C4H3F2N [Pbca], at 2 GPa; PET-OMat-S+D3(BJ) (machine-learned potential); volume: 9.5 Å³ per atom [lab value: C4H3F2N (Pbca) at ambient pressure: volume = 10.40 Å³/atom (120 K, diffraction)]
C4H12Ag2N4O8Pt [P21/c]; HSE06+D3; shortest distance from H to its first shell of neighbours: 1.012 Å; longest distance from H to its first shell of neighbours: 1.020 Å